HSE gives PdIr2Si2 (space group P-3m1) a calculated band gap of 0.00 eV.
r²SCAN predicts that CsBaAs (space group P-62m) (remark: doubtful) has a hole effective mass (harmonic mean over directions) of 0.365 m₀.
optB88-vdW gives ZnSnGePAs (space group P1) (+2% biaxial strain in the (001) plane, other dimensions held) a density of electronic states g(E) within roughly 0.2 eV on either side of the Fermi level of 0.038 states/eV per atom.
GGA-PBEsol gives Ba2Al2O5 (space group P4/mmm) (remark: doubtful) a hole effective mass (harmonic mean over directions) of 0.992 m₀.
Experimentally, C16H4Cl4N4 (P-1) has a volume of 12.89 Å³/atom (296 K, diffraction). r2SCAN+D3(BJ) gives C16H4Cl4N4 (space group P-1) an atomic volume of 12.5 A^3/atom.
DFT-LDA predicts that hcp Sn (space group P63/mmc) has a density of electronic states g(E) within roughly 0.2 eV on either side of the Fermi level of 0.500 states/eV per atom and an average band velocity magnitude at EF of 12.59 10⁵ m/s.
GGA-PBEsol gives Nb3MnSi2Sn2 (space group P-6m2) a net magnetic moment μ of 0.18 μ_B/atom.
r²SCAN gives CsAgAu2Se2 (space group P-1) an atomic volume of 32.2 A^3/atom.
SevenNet-l3i5 (machine-learned potential) predicts that Ca6Ga2O (space group Fm-3m) has a Hill shear modulus of 18.30 GPa, a polycrystalline Young's modulus (Hill) of 46.24 GPa, an elastic stiffness constant C11 of 46.41 GPa, an elastic stiffness constant C12 of 25.65 GPa, an elastic stiffness constant C44 of 26.75 GPa and a Hill-averaged Poisson ratio of 0.263.
GGA-PBEsol gives BaSrCrSnO6 (space group F-43m) (under biaxial strain of +3% in the (001) plane) a net magnetic moment μ of 0.20 μ_B/atom.
GGA-PBEsol predicts that RbAuF6 (space group R-3) has a formation energy of -1.55 eV/atom.
BLYP predicts that SrPdCu4 (space group P-6m2) (remark: doubtful: the k-mesh, or the interpolation on it, may be too coarse) has a density of electronic states g(E) within roughly 0.2 eV on either side of the Fermi level of 0.280 states/eV per atom.
evGW0@r2SCAN predicts that AlB5N4P2 (space group P-6m2) has a calculated lowest direct bandgap of 1.869 eV.
r²SCAN predicts that WSO6 (space group Cmmm) has a formation energy of -1.29 eV/atom.
rVV10 gives Ga2Te2ClBr (space group Cm) a hole effective mass (harmonic mean over directions) of 0.617 m₀, a Hill shear modulus of 6.89 GPa, a polycrystalline Young's modulus (Hill) of 18.03 GPa and a Hill-averaged Poisson ratio of 0.307.
GGA-PBEsol gives Mo3Si4C7 (space group R3m) a formation energy of 0.14 eV/atom.
v2-sregTM gives Ba3Au2Zn2P4 (space group P-3m1) (at p = 8 GPa) a density of electronic states g(E) within roughly 0.4 eV on either side of the Fermi level of 0.187 states/eV per atom.
HSE predicts that CaNiO3 (space group Pm-3m) (remark: doubtful) has a lowest zone-center optical phonon frequency (negative if imaginary) of 106.0 cm-1.
r²SCAN gives H4CrNBr3 (space group P63) a formation energy of -0.77 eV/atom.
r2SCAN+rVV10 predicts that BaFeS2O8 (space group P-3m1) (+0.75% uniaxial strain along [0001]) has a net magnetic moment μ of 0.33 μ_B/atom.
GGA-PBEsol gives AuSbSe (space group C2/m) (at p = 4 GPa) an atomic volume of 22.9 A^3/atom.
GGA-PBEsol predicts that TiTaCo5Pt (space group Pmm2) has a Hill shear modulus of 147.9 GPa, a polycrystalline Young's modulus (Hill) of 373.3 GPa, a Hill-averaged Poisson ratio of 0.262, a longitudinal sound velocity vl (polycrystalline) of 6.056 km/s, a speed of sound (shear waves, polycrystal) of 3.437 km/s and an elastic Debye temperature θD of 498.1 K.
revPBE0 predicts that C3H5N3O8 (space group Cmc21) (under biaxial strain of -1% in the (001) plane) has a calculated lowest direct bandgap of 6.447 eV.
HSE06+D3 predicts that La2Sb2O4I3Br (space group I4mm) has a crystal density of 5.971 g/cc, an average nearest-neighbor distance ⟨dNN⟩ of 2.643 Å, a unit-cell edge length a of 5.614 Å, a c of 18.46 Å and an avg. NN distance at the Sb site (4 neighbors) of 2.273 Å.
r2SCAN+D3(BJ) gives Bi3TeS2 (space group P-3m1) a formation energy of -0.32 eV/atom.
GGA-PBEsol gives Zr2IrRu3 (space group R-3m) (+0.75% biaxial strain in the (0001) plane) (remark: doubtful: the average over energy may be far from the value at the Fermi level itself, and can even change the other way) a density of electronic states g(E) within roughly 0.2 eV on either side of the Fermi level of 1.144 states/eV per atom.
HSE predicts that Ca3Ga (space group P4/mmm) has a density of electronic states g(E) within roughly 0.2 eV on either side of the Fermi level of 0.528 states/eV per atom and an average band velocity magnitude at EF of 4.296 10⁵ m/s.
GGA-PBEsol predicts that YUO4 (space group P4/mmm) (under biaxial strain of +2.4% in the (001) plane) (remark: doubtful) has a density of electronic states g(E) within roughly 0.2 eV on either side of the Fermi level of 0.850 states/eV per atom and a DOS spin polarization near EF of 98.24 %.
r²SCAN predicts that BaSrCdP2 (space group Cmc21) (using the BaSrZnP2 cell parameters) has a hole effective mass (harmonic mean over directions) of 0.376 m₀.
SevenNet-0 (machine-learned potential) gives YMn3Al9 (space group C2/m) a formation energy of -0.36 eV/atom.
r²SCAN predicts that HfTaV2O6 (space group R3) (at p = 15 GPa) has a volume change of -6.606 %.
r²SCAN gives CdRuNi2C (space group P4/mmm) (uniaxial strain ε = +1.5% along [100]) a density of electronic states g(E) within roughly 0.2 eV on either side of the Fermi level of 0.382 states/eV per atom, a total energy per atom referenced to zero strain of 1.985 meV/atom and a uniaxial stress (tension positive) of 3.431 GPa.